Calculated properties

We ran MACE-MPA-0 (machine-learned potential) on Hf4S (Pm-3m) and found that its longitudinal acoustic velocity (polycrystalline average) is 4.506 km/s, its transverse sound velocity v_t of the polycrystalline aggregate is 2.298 km/s and its Debye characteristic temperature from elastic data is 274.2 K.

When hexagonal GeIrTi (P6̄m2, hexagonal) is calculated with HISS, the longitudinal acoustic velocity (polycrystalline average) is 5.493 km/s, the transverse sound velocity v_t of the polycrystalline aggregate is 2.798 km/s and the Debye characteristic temperature from elastic data is 381.9 K. Experimentally, GeIrTi (Pnma) has a Debye temperature of 399 K (polycrystal, calorimetric, T^3 term of low-temperature specific heat).

We ran PBEsol on orthorhombic AlAs₂Ga₂P (Imm2, orthorhombic) and found that its longitudinal acoustic velocity (polycrystalline average) is 5.536 km/s, its transverse sound velocity v_t of the polycrystalline aggregate is 3.181 km/s and its Debye characteristic temperature from elastic data is 376.0 K.

When SrPbGe2O6 (Fm-3m) is calculated with MACE-MPA-0 (machine-learned potential), the longitudinal acoustic velocity (polycrystalline average) is 6.332 km/s, the transverse sound velocity v_t of the polycrystalline aggregate is 3.654 km/s and the Debye characteristic temperature from elastic data is 530.9 K.